Calculated properties

1. 2H-ZnSe, (10-10) surface plane, 10.5 Å thin film: HSE E_vac − E_CBM 3.62 eV; vs experiment: ZnSe (F-43m): electron affinity 3.9 eV
2. SnTe2 (tin telluride) (Pa-3), (001) surface plane, 14.9 Å thin film: r²SCAN E_vac − E_CBM 3.94 eV
3. Hf3Se5S (P31m), two-dimensional crystal, 2 ML: LDA E_vac − E_CBM 5.31 eV
4. GeSb2Te4 (R3m), two-dimensional crystal, 2 ML: r²SCAN (remark: doubtful) E_vac − E_CBM 5.15 eV
5. LiOH (P4/nmm), two-dimensional crystal, 2 ML: LDA E_vac − E_CBM 1.23 eV
6. ZrNF (F-43m), (110) surface plane, 7.3 Å thin film: AM05 E_vac − E_CBM 1.89 eV
7. ε-InSe, two-dimensional crystal, 3 ML: r²SCAN E_vac − E_CBM 4.59 eV; vs experiment: InSe (layered, R3m): electron affinity 4.45 eV (few layers)
8. InGaS2 (R3m), sheet, 1 layer: HSE06@PBE (remark: doubtful) E_vac − E_CBM 4.22 eV
9. rock-salt CsCl (Fm-3m), (001) surface, 13.8 Å film: r2SCAN+D3(BJ) E_vac − E_CBM 0.67 eV
10. GeTe, two-dimensional crystal: HSE06@PBE E_vac − E_CBM 3.18 eV
11. wurtzite BN, (10-10) surface plane, 4.4 Å thin film: HSE06@PBE E_vac − E_CBM 1.02 eV; vs experiment: BN (cubic, F-43m): electron affinity -0.3 eV
12. WS2 (tungsten sulfide), neutral antisite S on the W sublattice in a sheet, 36-site supercell: GGA-PBEsol E_vac − E_CBM 4.80 eV
13. YCuTe2 (yttrium copper telluride) (P3m1), (11-20) surface plane, 8.6 Å thin film: GGA-PBEsol E_vac − E_CBM 3.61 eV
14. InBP2 (R3m), (11-20) surface plane, 5.4 Å thin film: LDA E_vac − E_CBM 4.32 eV
15. zinc-blende AlP (F-43m), (110) surface, 11.6 Å film: r²SCAN E_vac − E_CBM 4.45 eV
16. vacancy-ordered double perovskite Rb2PdCl6, (111) surface plane, 17.1 Å thin film: SCAN E_vac − E_CBM 5.43 eV
17. Ag2LiCl2Br (P3m1), (11-20) surface plane, 3.8 Å thin film: HSE E_vac − E_CBM 3.27 eV
18. ordered PbS0.5Se0.5 (P3m1), (11-20) surface plane, 10.4 Å thin film: optB88-vdW E_vac − E_CBM 4.12 eV
19. ordered K0.8Na0.2Cl (Immm), (010) surface plane, 9.2 Å thin film: GGA-PBEsol E_vac − E_CBM 1.31 eV
20. Zn2STe (P3m1), (11-20) surface, 8.1 Å film: r2SCAN+D3(BJ) E_vac − E_CBM 3.23 eV
21. zinc-blende Sn0.5Ge0.5, (110) surface plane, 8.6 Å slab, dangling bonds saturated with H: GGA-PBEsol E_vac − E_CBM 3.78 eV
22. anatase-type ZrO2 (I41/amd), (001) surface, 10.7 Å film: GGA-PBEsol E_vac − E_CBM 2.82 eV; vs experiment: ZrO2 (phase not stated): electron affinity 2.5 eV
23. 2H-WSSe, two-dimensional crystal, 3 ML: HSE06@PBE (remark: doubtful) E_vac − E_CBM 2.99 eV
24. CuP2 (copper phosphide) (P21/c), (001) surface plane, 13.7 Å thin film: HSE (remark: doubtful: the step to a band edge, which was taken from another method's bands, may not hold here) E_vac − E_CBM 5.13 eV
25. rock-salt ScN (Fm-3m), (001) surface, 9.0 Å film: GGA-PBE E_vac − E_CBM 3.18 eV
26. Ge2Sb2Te5 (P-1), (100) surface, 10.2 Å film: LAK E_vac − E_CBM 4.18 eV
27. WSeTe, neutral missing Te atom in a sheet, 36-site supercell: GGA-PBE (remark: doubtful) E_vac − E_CBM 4.15 eV
28. hexagonal diamond Si, (11-20) surface plane, 5.7 Å slab, dangling bonds saturated with H: HSE E_vac − E_CBM 2.74 eV
29. CaMg2I6 (calcium magnesium iodide) (C2/m), two-dimensional crystal, 2 ML: HSE03 E_vac − E_CBM 2.53 eV
30. PbTiBr6 (lead titanium bromide) (R3), two-dimensional crystal, 4 ML: GGA-PBEsol (remark: doubtful) E_vac − E_CBM 5.67 eV
31. stishovite (SiO2), (110) surface plane, 6.0 Å thin film: RPBE E_vac − E_CBM 4.00 eV; vs experiment: SiO2 (phase not stated): electron affinity 0.9 eV
32. InAlO3 (indium aluminum oxide) (P63/mmc), (10-10) surface plane, 8.5 Å thin film: GGA-PBEsol E_vac − E_CBM 4.40 eV